{"compound": "TaHfCP", "space_group": "R3m, #160", "method": "r2SCAN", "volume per atom [Å^3/atom]": 14.2}
{"compound": "HoCo3B2", "space_group": "P6/mmm", "method": "r2SCAN", "remark": "4f moments left out", "maximum local magnetic moment [μB]": 0.60, "magnetization [T]": 0.00, "unsigned degree of spin polarisation at E_F [%]": 0.00, "energy of the lowest non-ferromagnetic order relative to the ferromagnetic state [meV per magnetic atom]": -15, "expt.": "saturation moment per atom 1.627 μB (magnetization at 4.2 K up to 7 T); HoCo3B2 (phase not stated): ordered moment 5.08 μB (for Ho, 4.5 K, neutron diffraction)"}
{"compound": "La2In2BiSb3", "space_group": "Pm", "system": "spin-orbit: if heavy", "method": "Ziman's formula (on r²SCAN's electron-phonon coupling, with PBEsol's spin-orbit correction)", "r2SCAN phonon-limited temperature coefficient of resistivity α at 300 K with any correction for spin-orbit coupling [% per K]": 0.343}
{"compound": "W2Si3As3SeS3", "space_group": "P-6", "system": "temperature: 300, mass of: W, mass: 96.0", "method": "Boltzmann equation in r²SCAN+D4, with W's mass set to 96", "average lattice thermal conductivity at 300 K (BTE, r2SCAN) with the atomic mass of one element changed [W/mK]": 57.93, "largest principal value of the r2SCAN BTE lattice thermal conductivity tensor at 300 K with the mass of one element artificially altered [W/mK]": 86.17, "κ_lat along the lowest-conductivity axis (T = 300 K, BTE, r²SCAN, mass of one atomic species changed) [W/mK]": 1.43, "ratio of κ_ph along the most conductive direction to that along the least conductive at 300 K with one element assigned a different mass (Boltzmann transport, r²SCAN meta-GGA)": 60.24, "mean phonon thermal conductivity of the isotopically pure crystal at 300 K from the Boltzmann transport equation in r2SCAN, with the mass of one element altered [W/mK]": 59.48, "mean relative phonon linewidth at 300 K (BTE, r2SCAN, one element's mass changed) [%]": 0.22}